Within LDA, K3CsH4 (Pm-3m, #221) is found to have an enthalpy of formation of -0.3 eV/atom.

Within LDA, half-Heusler PbAuY is found to have an enthalpy of formation of -0.8 eV/atom.

Within PBEsol, Pd2AuSbSn (P3m1) is found to have an enthalpy of formation of -0.3 eV/atom.

Within r²SCAN, Li2NaP (Fm-3m, #225) is found to have an enthalpy of formation of -0.7 eV/atom.

Within LDA, ZnMgO2 (P3m1, #156) is found to have an enthalpy of formation of -2.3 eV/atom.

AuNaTe (P6_3/mmc, #194) was studied in LDA, where its enthalpy of formation equals -0.5 eV/atom.

Within PBEsol, NbMoSi (P3m1, #156) is found to have an enthalpy of formation of 0.0 eV/atom.

TiS2 (titanium(IV) sulfide) (I4_1/amd, #141) was studied in TPSS (remark: doubtful: it includes the strain energy of another functional's geometry), where its enthalpy of formation equals -1.2 eV/atom. In experiments on TiS2 (P-3m1), the formation enthalpy is -407 kJ/mol (powder, thermochemical tables of Kubaschewski et al.).

Zr2HfCN2 (I4/mmm) was studied in PBE (remark: doubtful: it includes the strain energy of another functional's geometry), where its enthalpy of formation equals -1.6 eV/atom.

Within PBEsol, SnRu2Lu (Fm-3m, #225) is found to have an enthalpy of formation of -0.4 eV/atom.

rock salt lutetium monosulfide was studied in r²SCAN, where its enthalpy of formation equals -2.1 eV/atom. Experiment gives LuS (Fm-3m) a formation enthalpy of -416.6 kJ/mol (powder, 298 K, Knudsen effusion mass spectrometry with Gibbs-Duhem integration).

rock-salt ScN (Fm-3m) was studied in RPBE, where its enthalpy of formation equals -1.7 eV/atom. In experiments on ScN (Fm-3m), the formation enthalpy is -68 kcal/mol, or -1.47 eV/atom (298 K).

VTi2CN2 (I4/mmm, #139) was studied in LDA, where its enthalpy of formation equals -1.6 eV/atom.

Nb2TaTiC4 (P4/mmm, #123) was studied in PBE (remark: doubtful: it includes the strain energy of another functional's geometry), where its enthalpy of formation equals -0.7 eV/atom.

Within PBEsol+D3, Ca2AsCl (R-3m, #166) is found to have an enthalpy of formation of -1.9 eV/atom.

InScN2 (P3m1, #156) was studied in r²SCAN (remark: doubtful: it includes the strain energy of another functional's geometry), where its enthalpy of formation equals -1.0 eV/atom.

Within PBEsol, Ga3InP4 (P-4m2, #115) is found to have an enthalpy of formation of -0.3 eV/atom.

Within LDA, SnAgY (P6_3mc, #186) (remark: doubtful: it includes the strain energy of another functional's geometry) is found to have an enthalpy of formation of -0.7 eV/atom.

Within r²SCAN, Ti2CGe MAX phase is found to have an enthalpy of formation of -0.9 eV/atom.

Ta3NbRu4Sb4 (P-43m) was studied in PBEsol, where its enthalpy of formation equals -0.4 eV/atom.

Heusler AlPd2Hf was studied in LDA, where its enthalpy of formation equals -0.8 eV/atom.

Within PBEsol, TaSiC2 (R3m, #160) is found to have an enthalpy of formation of 0.1 eV/atom.

Within MS2, IrSe2 (P42/mnm) (remark: doubtful: it includes the strain energy of another functional's geometry) is found to have an enthalpy of formation of 0.0 eV/atom.

Within PBEsol, Nb2TaCN2 (P-6m2, #187) is found to have an enthalpy of formation of -1.0 eV/atom.

Al2NP (P3m1, #156) was studied in PBEsol, where its enthalpy of formation equals -0.7 eV/atom.

Within r²SCAN, LiZnP (F-43m) is found to have an enthalpy of formation of -0.7 eV/atom.

Within LDA, Al2Ta3HfC2 (P3m1, #156) is found to have an enthalpy of formation of -0.6 eV/atom.

TiHfC (R3m, #160) was studied in PBEsol, where its enthalpy of formation equals -0.7 eV/atom.

Within SevenNet-0 (machine-learned potential), HfSiC2 (P3m1, #156) is found to have an enthalpy of formation of -0.2 eV/atom.

Within PBEsol, V3HfN4 (P4/mmm, #123) is found to have an enthalpy of formation of -1.3 eV/atom.

ZrHfC2 (R-3m, #166) was studied in LDA (remark: doubtful: it includes the strain energy of another functional's geometry), where its enthalpy of formation equals -1.0 eV/atom.

shandite Sn2Rh3S2 (R-3m, #166) was studied in PBEsol, where its enthalpy of formation equals -0.6 eV/atom.